Simulation summary

| Compound | Symmetry | lab value | Functional | Result |
|---|---|---|---|---|
| K₂Cu(CO₃)₂ | Fdd2, No. 43 | - | HSE06 | theoretical Eg (direct) 4.06 eV |
| burpalite (Na₂CaZrSi₂O₇F₂) | - | - | HSE06 | theoretical Eg (direct) 6.80 eV; theoretical band gap with SOC 6.73 eV |
| Ba₃As₂O | Pbam, No. 55 | - | HSE06 | theoretical Eg (direct) 1.13 eV; theoretical band gap with SOC 1.08 eV |
| LiSc2I6 | P-1 | - | HSE06 | theoretical Eg (direct) 1.12 eV; theoretical band gap with SOC 1.08 eV |
| Ag₃InCl₂F₆ | C2/m, No. 12 | - | HSE06 | theoretical Eg (direct) 0.67 eV |
| YAtCl2 | C2/m | - | HSE06 | theoretical Eg (direct) 4.10 eV; theoretical band gap with SOC 3.24 eV; theoretical minimum direct band gap with spin-orbit coupling 3.40 eV |
| Sr₄TeSe₃ | P2/c, No. 13 | - | HSE06 | theoretical Eg (direct) 2.78 eV; theoretical band gap with SOC 2.59 eV; theoretical minimum direct band gap with spin-orbit coupling 2.59 eV |
| KPuO(AsO₄) | C2/c, No. 15 | - | r²SCAN+U | theoretical Eg (direct) 1.43 eV; theoretical band gap with SOC 1.39 eV |
| CdS | R3m, No. 160 | CdS (P63mc): band gap 2.4 eV (295 K); CdS (phase not stated): band gap 2.4 eV (bulk macrocrystals) | HSE06 | theoretical Eg (direct) 2.17 eV; theoretical band gap with SOC 2.16 eV |
| BaBe₂MnF₈ | C2/m, No. 12 | - | HSE06 | theoretical Eg (direct) 5.94 eV |
| Sr₂CaTi₃O₉ | P4/mmm, No. 123 | - | HSE06 | theoretical Eg (direct) 3.78 eV; theoretical band gap with SOC 3.33 eV |
| BaGdCuSe₃ | Cmcm, No. 63 | - | HSE06 | theoretical Eg (direct) 2.07 eV |
| K₃ScCr₂Se₆ | C2/m, No. 12 | - | HSE06 | theoretical Eg (direct) 2.06 eV |
| Bi₆MgNb₃O₁₈ | P1, No. 1 | - | HSE06 | theoretical Eg (direct) 1.00 eV; theoretical band gap with SOC 0.93 eV |
| CsH₅P₂O₆ | C2/c, No. 15 | - | GW (G₀W₀@r²SCAN) | theoretical Eg (direct) 10.12 eV; quasiparticle weight at the valence band maximum 0.81; QP weight at the CBM 0.88; theoretical band gap with SOC 10.10 eV; theoretical minimum direct band gap with spin-orbit coupling 10.12 eV |
| RbAlW₂O₈ | P3̄m1, No. 164 | - | r2SCAN | theoretical Eg (direct) 5.21 eV; theoretical band gap with SOC 5.17 eV |
| PdSe | P4₂/mmc, No. 131 | PdSe (B34, P42/m): band gap 0.2 eV (polycrystal, thermal gap, n-type) | HSE06 | theoretical Eg (direct) 0.64 eV; theoretical band gap with SOC 0.13 eV; theoretical minimum direct band gap with spin-orbit coupling 0.60 eV |
| C₈H₂₀N₂O₉ | C2/c, No. 15 | - | HSE06 | theoretical Eg (direct) 5.33 eV; theoretical band gap with SOC 5.20 eV |
| K₅AgO₂Se | P4/mmm, No. 123 | - | HSE06 | theoretical Eg (direct) 2.91 eV; theoretical band gap with SOC 2.79 eV |
| BaCa₂SbP | P4mm, No. 99 | - | HSE06 | theoretical Eg (direct) 2.29 eV; theoretical band gap with SOC 2.06 eV; theoretical minimum direct band gap with spin-orbit coupling 2.13 eV |
| YIn₂IO₈ | Cmmm, No. 65 | - | HSE06 | theoretical Eg (direct) 1.87 eV; theoretical band gap with SOC 1.81 eV; theoretical minimum direct band gap with spin-orbit coupling 1.88 eV |
| Na₆TlBr₈ | Fm3̄m, No. 225 | - | HSE06 | theoretical Eg (direct) 0.82 eV |
| K₃NaAu₂As₂ | Pm, No. 6 | - | HSE06 | theoretical Eg (direct) 1.47 eV; theoretical band gap with SOC 1.23 eV; theoretical minimum direct band gap with spin-orbit coupling 1.39 eV |
| Co₅FeS₈ | F4̄3m, No. 216 | - | HSE06 | theoretical Eg (direct) 1.96 eV |
| C₃₀H₂₄CuN₆O₁₀S₂ | P1̄, No. 2 | - | HSE06 | theoretical Eg (direct) 2.14 eV |
| Ba₆Sb₃As | P2₁/c, No. 14 | - | HSE06 | theoretical Eg (direct) 1.36 eV; theoretical band gap with SOC 1.27 eV; theoretical minimum direct band gap with spin-orbit coupling 1.27 eV |
| γ-Ag₂WO₄ | - | band gap 3.21 eV (powder, diffuse reflectance) | r2SCAN | theoretical Eg (direct) 2.11 eV; theoretical band gap with SOC 2.03 eV |
| alpha-BiB3O6 | C2 | band gap 4.55 eV (single crystal) | HSE06 | theoretical Eg (direct) 5.85 eV; theoretical band gap with SOC 4.85 eV; theoretical minimum direct band gap with spin-orbit coupling 5.14 eV |
| Sr₂AlH₇ | C2/c, No. 15 | - | HSE06 | theoretical Eg (direct) 4.37 eV; theoretical band gap with SOC 4.09 eV |
| Sn₄SiTe₆ | Cc, No. 9 | - | HSE06 | theoretical Eg (direct) 0.97 eV; theoretical band gap with SOC 0.76 eV; theoretical minimum direct band gap with spin-orbit coupling 0.76 eV |
| Ca2CoIrO6 | P-1 | - | r²SCAN+U | theoretical Eg (direct) 0.76 eV; theoretical band gap with SOC 0.51 eV |
| RbC₁₀ | Im3̄, No. 204 | - | HSE06 | theoretical Eg (direct) 0.85 eV; theoretical band gap with SOC 0.81 eV |